Computed values

Crystal	Symmetry	Case	measured	Method	Remark	Electron affinity [eV]
GaAlO3(11-20)	R-3	thickness t = 9.8 Å	-	DFT-PBEsol	-	4.76
wurtzite SiGe	P63mc	(10-10) surface, 10.3 Å film, hydrogen-capped	-	DFT-r2SCAN	-	3.51
SnS2	-	neutral sulfur-on-tin antisite defect in a sheet, 36-atom supercell	-	DFT-HSE06	-	4.97
InAl2N3(11-20)	P3m1	thickness t = 9.8 Å	-	HSE06@PBE	-	3.87
GeSi2N4	P21/m	(010) surface, 7.5 Å film	-	HSE06@PBE	-	4.52
Ge2N2O(0 1 0)	Cmc21	thickness t = 8.8 Å	-	HSE06@PBE	-	4.67
Pb4CdTe5(1 1 0)	I4/m	thickness t = 14.2 Å	-	DFT-HSE06	-	3.63
rocksalt KF(1 1 0)	-	thickness t = 16.9 Å	-	DFT-PBEsol	-	0.82
K2CdZnBi2(11-20)	P-6m2	thickness t = 7.2 Å	-	DFT-r2SCAN	-	3.38
AgBiS2(11-20)	R-3m	thickness t = 6.2 Å	-	PBEsol+D3(BJ)	-	4.50
ordered Sn0.5Ge0.5Se	Pmc21	isolated sheet, 1-layer slab	-	DFT (LDA)	doubtful	4.08
2H-WTe2	P63/mmc	sheet, 3 layers	-	DFT (LDA)	-	3.97
ordered Ge0.75Si0.25(10-10)	P63mc	3.5 Å film with H-terminated surfaces	-	r²SCAN+rVV10	-	3.19
ordered AlP0.4As0.6(1 0 0)	I-4m2	thickness t = 4.0 Å	-	WC	-	3.61
wurtzite SnC(11-20)	-	3.5 Å film with H-terminated surfaces	-	vdW-DF-cx	-	1.60
AlNbAs2Br2	Pm	isolated sheet, 1-layer slab	-	MS2	doubtful	4.98
Hf2TiS6	C2/m	isolated sheet, 2-layer	-	PBE+D3(BJ)	-	5.60
B1 RbCl(0 0 1)	-	thickness t = 16.3 Å	RbCl (Fm-3m): electron affinity = 0.5 eV (film, photoelectric yield with synchrotron radiation)	PBE0@PBE	-	0.64
ordered WS0.5Se1.5	C2/m	isolated sheet, 1-layer slab	-	optB88-vdW	doubtful	4.01
CdTe(1 1 0)	-	thickness t = 9.2 Å	CdTe (F-43m): electron affinity = 4.5 eV (300 K)	DFT-PBE	-	3.74
ordered Ga0.75Al0.25N(0 1 0)	Cm	thickness t = 7.9 Å	-	HSE06@PBE	-	3.44
BiSb3Se4Te2	-	sheet	-	DFT-HSE06	-	4.69
ordered Ge0.5Si0.5O2(1 0 0)	Cmmm	thickness t = 12.1 Å	-	DFT-PBEsol	-	5.23
ordered GaTe0.5Se0.5	P63mc	isolated sheet, 1-layer slab	-	r²SCAN+D3(BJ)	doubtful	3.60
ordered Sc0.5Ga0.5N(11-20)	P3m1	thickness t = 8.4 Å	-	DFT-PBE	-	2.58
Ga3PAs2(1 0 0)	Imm2	thickness t = 7.9 Å	-	HSE06@PBE	-	3.75
BaAgAs(11-20)	P63/mmc	thickness t = 6.8 Å	-	DFT-r2SCAN	-	3.48
matlockite (PbFCl)	P4/nmm	(100) surface, 10.2 Å film	-	PBE+SOC	-	3.33
InGaSSe	P3m1	isolated sheet, 4-layer	-	PBE+D3	doubtful	4.18
ZrGeO4(1 0 0)	C2/m	thickness t = 11.2 Å	-	HSE06@PBE	-	2.83
PdPtCl4	Pc	isolated sheet, 1-layer slab	-	PBE+D3(BJ)	doubtful	5.06
alpha-cristobalite-like CO2(1 0 0)	P41212	thickness t = 6.1 Å	-	HSE06@PBE	-	3.58